Computed values

B2O3-II / r2SCAN / calculated density 3.10 g/cm³ / E_compound − E_competing phases 11 meV atom⁻¹ / E_coh per atom 6.71 eV/atom; vs measured: density 3.11 g/cm³ (B2O3-II); B2O3 (phase not stated): cohesive energy 6.18 eV per atom
As3Sr [C2/m, No. 12] / r2SCAN+rVV10 / cell volume per atom 26.6 Å³/atom
IrPtSi2U [P4/nmm, No. 129] / r2SCAN / magnetic moment per atom 0.00 μB/atom
InSiI5 [C2/c] / r2SCAN+rVV10 / E_f -0.44 eV/atom
AlInMn2Zr2 [Cmcm, No. 63] / r2SCAN / magnetic moment per atom 0.00 μB/atom
Cs2O [R-3m, No. 166] / PBE / calculated density 3.93 g/cm³ / E_compound − E_competing phases -123 meV atom⁻¹ / E_coh per atom 2.50 eV/atom; vs measured: density 4.71 g/cm³ (anti-CdCl2 type, powder, calculated from measured lattice constants, X-ray density), cohesive energy 179.6 kcal/mol (experimental atomization energy per formula unit)
Cl4CuFe2O2 [P4_2/m, No. 84] / r2SCAN+rVV10 / calculated density 2.99 g/cm³ / E_compound − E_competing phases 39 meV atom⁻¹ / E_coh per atom 3.98 eV/atom
LaNaO2 [P3m1, No. 156] / r2SCAN / calculated density 4.55 g/cm³ / E_coh per atom 5.49 eV/atom
FeI6LiRu [P312, No. 149] / r2SCAN / E_f -0.48 eV/atom
SrO2 [C2/c] / HSE06 / cell volume per atom 14.7 Å³/atom; vs measured: SrO2 (I4/mmm): volume 13.76 Å³/atom (diffraction)
F6Fe2Sr [Fddd, No. 70] / r2SCAN+U / calculated density 3.89 g/cm³ / E_compound − E_competing phases 55 meV atom⁻¹
TlAl2AsO6 [P312] / r2SCAN+rVV10 / magnetic moment per atom 0.00 μB/atom
O7Ti12 [R-3, No. 148] / r2SCAN / calculated density 5.19 g/cm³ / E_compound − E_competing phases 26 meV atom⁻¹ / E_coh per atom 6.14 eV/atom / electronic DOS g(EF) 0.22 per eV per atom
BiRhS [P2_13, No. 198] / r2SCAN / calculated density 9.67 g/cm³ / E_compound − E_competing phases -68 meV atom⁻¹ / E_coh per atom 4.05 eV/atom; vs measured: density 9.88 g/cm³ (pyrite-type derivative, 298 K, X-ray density)
GdLiS2 [R-3m, No. 166] / PBE / site magnetic moment (max.) 6.88 μ_B / μ_0M_s 0.00 T / magnetic energy difference ΔE = E_other − EFM (lowest-energy other order) -5 meV per magnetic atom
BaS2 [C2/c] / r2SCAN+rVV10 / calculated density 3.82 g/cm³ / E_compound − E_competing phases 6 meV atom⁻¹ / E_coh per atom 4.48 eV/atom; vs measured: density 3.84 g/cm³ (YbS2 type, single crystal, X-ray density, X-ray diffraction)
Fe2O(SO4)2(OH)·H2O [P1, No. 1] / r2SCAN+U / site magnetic moment (max.) 3.98 μ_B / μ_0M_s 0.00 T / magnetic energy difference ΔE = E_other − EFM (lowest-energy other order) -9 meV per magnetic atom
CrF3K [P3_121, No. 152] / PBE+U / E_f -2.94 eV/atom
Ba3Hf2SnO9 [P-3m1] / r2SCANh / computed energy gap 5.82 eV
full-Heusler CaLi2Sn / r2SCAN / E_f -0.58 eV/atom
Mn3O12Te4 [P-1, No. 2] / r2SCAN+U / cell volume per atom 13.5 Å³/atom
NaTcF6 [R-3] / r2SCAN / magnetic moment per atom 0.25 μB/atom
BaSe·2H2O [P4mm, No. 99] / r2SCAN+rVV10 / magnetic moment per atom 0.00 μB/atom
CrThS3 [Pnma] / r2SCAN+rVV10 / E_f -1.77 eV/atom
O4SrW [I4_1/amd, No. 141] / HSE06 / magnetic moment per atom 0.00 μB/atom
H2O2Si [P6_122, No. 178] / r2SCAN / magnetic moment per atom 0.00 μB/atom
As2CdCuLa [P3m1, No. 156] / r2SCAN+rVV10 / E_f -0.80 eV/atom
CdSe2Zn [P-4m2, No. 115] / r2SCAN / magnetic moment per atom 0.00 μB/atom
Br2GeLaY [R3m, No. 160] / r2SCAN / magnetic moment per atom 0.00 μB/atom
MgNiBN [P4/nmm] / PBE / cell volume per atom 10.2 Å³/atom
BrCa2Cl5Cs2 [I422, No. 97] / HSE06 / computed energy gap 6.47 eV
F6K3Mo [Fm-3m, No. 225] / r2SCAN+U / calculated density 2.96 g/cm³; vs measured: density 3.23 g/cm³ ((NH4)3FeF6 type)